First-principles data

| crystal | space group | case | theory | remark | result | measured |
|---|---|---|---|---|---|---|
| tetragonal Cu2CrSe4 (copper chromium selenide) | I-42m | two-dimensional (2D) nanosheet, 3 layers | rVV10 | - | E_vac − E_VBM 5.04 eV | - |
| trigonal NbWSe3Te | P3m1 | substitutional As on the Te site (site 2 of 2), 1 in 6 | r2SCAN+rVV10 | - | substitution energy 0.73 eV | - |
| rhombohedral Mg2CrCo3S8 (magnesium chromium cobalt sulfide) | R-3m | substitutional Zn on the Co site, 1 in 6 | DFT-LDA | not the ground state; doubtful: it includes the strain energy of another functional's geometry | substitution energy 0.58 eV | - |
| monoclinic CsRbK2Pt2Te4 | C2 | - | HSE06 hybrid DFT | - | cell parameter a 9.124 Å; b-axis lattice constant 10.76 Å; c-axis lattice parameter 8.032 Å; mass density 5.622 g/cc; average nearest-neighbour interatomic distance 3.041 Å; average distance between Pt and its 4 nearest neighbours 2.650 Å | - |
| orthorhombic Cu3NbS2Te2 | Cmm2 | substitutional Bi on the Te site, 1 in 8 | HSE06 hybrid DFT | doubtful: it includes the strain energy of another functional's geometry | substitution energy 2.16 eV | - |
| monoclinic InGaS2 (indium gallium sulfide) | C2/c | - | r2SCAN-L | - | formation enthalpy -0.67 eV/atom | - |
| La2Cu3Ga | Fmmm | neutral La-on-Ga antisite, 36-atom cell, from the pure elements | DFT (PBEsol) | - | formation energy 1.84 eV | - |
| LaCuO3 | R-3c | Gd substituting for La, 1 in 8 | DFT (PBEsol) | - | cell parameter a 5.469 Å; c-axis lattice parameter 12.98 Å; average of the 9 shortest interatomic distances from the doping site 2.551 Å; relative change in mean atomic volume -0.527 % | - |
| wolframite-type nickel molybdate | - | substitutional Mn on the Ni site, 1 in 4 | r2SCANh | not the ground state | calculated largest spacing between adjacent energy levels near the Fermi level 1.677 eV; calculated E_gap (HOMO-LUMO) 1.677 eV; net spin magnetisation per cell 11 Bohr magnetons; max. atomic spin moment m_s 4.221 Bohr magnetons | undoped NiMoO4 (P2/c): band gap = 1.7 eV (polycrystal, 295 K, optical reflectance edge) |
| Rb4K2Fe2O5 | Cm | neutral O vacancy (site 2 of 3), 26-atom cell | r2SCAN meta-GGA | doubtful | net spin magnetisation per cell 0.000 Bohr magnetons | - |
| tetragonal Sr2CuSi2O7 | P-42_1m | substitutional Li on the Cu site, 1 in 4 | DFT (PBEsol) | - | substitution energy -2.38 eV | - |
| Mo3B2 | P4/mbm | - | DFT (PBEsol) | - | D(E) averaged from about 0.4 eV below to about 0.4 eV above E_F 0.525 states/eV per atom | - |
| rhombohedral Rb2MnHgCl6 (rubidium manganese mercury chloride) | R-3 | - | DFT (PBEsol) | not the ground state | net magnetic moment μ 0.50 μB per atom | - |
| (110)-oriented cubic intermetallic LiTl surface | Pm-3m | 21.7 Å film | r2SCAN+SOC | - | work function Φ 3.62 eV | - |
| Rb2ZrCl4Br2 | I4/m | (101) surface, 11.9 Å film | DFT-LDA | - | electron affinity 3.66 eV | - |
| trigonal Ni2Zn2Ge (nickel zinc germanide) | P-3m1 | (10-10) face, 13.6 Å film | r2SCAN+rVV10 | doubtful: it includes the strain energy of another functional's geometry | specific surface energy 1.98 J/m² | - |
| Y2AlCo3 | R-3m | - | DFT (PBEsol) | - | calculated E_gap 0.00 eV | - |
| orthorhombic Pd5NiGeSi2 | Amm2 | - | r2SCAN meta-GGA | - | D(E) averaged from about 0.2 eV below to about 0.2 eV above E_F 0.209 states/eV per atom | - |
| monoclinic SnSSe | C2/c | two-dimensional (2D) nanosheet, 1 layer | r2SCAN+D3(BJ) | - | electron affinity 5.18 eV | - |
| Sc2TiMnSi2 | P-4m2 | neutral Mn interstitial, 24-atom cell | PBEsol+DMFT | - | largest screened d-shell local moment in the paramagnetic phase 0.812 Bohr magnetons; largest equal-time local magnetic moment of any d shell 2.168 Bohr magnetons | - |
| orthorhombic SrSnO3 (strontium stannate) | Imma | substitutional Rh on the Sn site, 12.5% Rh | r2SCAN meta-GGA | - | net spin magnetisation per cell 1 Bohr magnetons; max. atomic spin moment m_s 0.603 Bohr magnetons | - |
| monoclinic Al2V2O7 (aluminum vanadium oxide) | C2/c | (001) face, 4.8 Å film | r2SCAN+D3(BJ)-ATM | - | max. atomic spin moment m_s 0.805 Bohr magnetons | - |
| Hf3N | R-3c | (11-20) surface, 11.0 Å film | HSE06 hybrid DFT | - | work function Φ 3.26 eV | - |
| intermetallic HfCoAl2 | - | film with its surfaces parallel to the (001) planes, about 13 Å thick (on the ordered crystal's own axes), with Sn for the outermost Al | mBEEF | - | work function Φ 4.66 eV | - |
| rhombohedral TaNb2C2 (tantalum niobium carbide) | R-3m | substitutional Mo on the Nb site, 1 in 14 | r2SCAN+SOC | doubtful: it includes the strain energy of another functional's geometry | substitution energy 0.95 eV | - |
| stannite Cu2CdSiTe4 | I-42m | (100) surface, 9.1 Å film | HSE06 hybrid DFT | doubtful: the cells may differ in a second way, such as a distortion that only some of them made, so their differences needn't come from the stated change | E_vac − E_VBM 5.55 eV | - |
| trigonal SnP2O6F2 | P-3 | substitutional Ge on the P site, 1 in 6 | DFT-LDA | - | net spin magnetisation per cell 1 Bohr magnetons; max. atomic spin moment m_s 0.132 Bohr magnetons | - |
| tetragonal MgCo2B2 (magnesium cobalt boride) | I4/mmm | substitutional In on the Mg site, 1 in 5 | GAM | - | D(E) averaged from about 0.4 eV below to about 0.4 eV above E_F 0.343 states/eV per atom | - |
| intermetallic Ti4Al3 | - | film with its surfaces parallel to the (0001) planes, about 11 Å thick, with In for the outermost Al | r2SCAN meta-GGA | - | spin polarisation of the electronic states near the Fermi level 0.99 %; max. atomic spin moment m_s 1.197 Bohr magnetons | - |
| triclinic Ca2Mn2O2SSe | P1 | neutral O vacancy (site 2 of 2), 32-atom cell | r2SCAN+rVV10 | - | net spin magnetisation per cell 0.000 Bohr magnetons; max. atomic spin moment m_s 4.095 Bohr magnetons | - |
| tetragonal CsNaTe (cesium sodium telluride) | P4/nmm | (100) face, 7.9 Å film | HSE06 hybrid DFT | - | specific surface energy 0.28 J/m² | - |
| Np2Pt2In | P4/mbm | - | DFT (PBEsol) | not the ground state | D(E) averaged from about 0.4 eV below to about 0.4 eV above E_F 2.725 states/eV per atom; spin polarisation of the electronic states near the Fermi level 77.17 %; max. atomic spin moment m_s 3.290 Bohr magnetons | - |